Simulation summary

* SnSiO4 (C2221), (110) surface, 15.3 Å film: DFT (PBE) ionisation energy 8.3 eV
* HfZrS2Se2 (Cm), sheet, 1 layer: PET-OMAD-S+D3(BJ) (machine-learned potential) cleavage energy 0.7 J m-2
* K₂MnS₂ (Ibam): DFT (PBEsol) maximum local spin moment 4.155 μ_B; vs measured: ordered moment 2.279 μB (orthorhombic K2MnS2 type, single crystal, for Mn, 4 K, single-crystal neutron diffraction)
* LaY₃Al₈ (P4̄m2), neutral yttrium vacancy defect (next to 12 Al and 4 Y), vs. pure elements, 24 atoms/cell: PET-MAD-S 1.6 (machine-learned potential) formation energy 2.5 eV
* Bi₂Sb₂SeTe₅(0 1 0) (Cm), film 6.4 angstroms in thickness: DFT (PBEsol) γ_surf 0.4 J m-2
* 1T-TiSe2 (P-3m1), sheet, 3 layers: DFT-LDA E_vac − EF 5.6 eV
* indium metal (I4/mmm): DFT (PBE) electronic density of states near the Fermi level (within about 0.4 eV) 0.452 states/eV per atom, Drude plasma energy ħω_p averaged over directions 10.04 eV, Drude plasma frequency for light polarized in the basal plane 10.13 eV, free-carrier plasma energy in the c direction 9.857 eV, ρ0λ averaged over transport directions 7.515 10⁻¹⁶ Ω m², in-plane ρ0 × λ (⊥ c) 7.345 10⁻¹⁶ Ω m²; vs measured: plasma energy 10.9 eV (unrestricted Drude plus two-Lorentz fit)
* ZrMoS₄ (P6̄m2), substitutional titanium impurity at the zirconium site, substituted fraction x = 1/4: DFT-LDA electronic density of states near the Fermi level (within about 0.4 eV) 0.209 states/eV per atom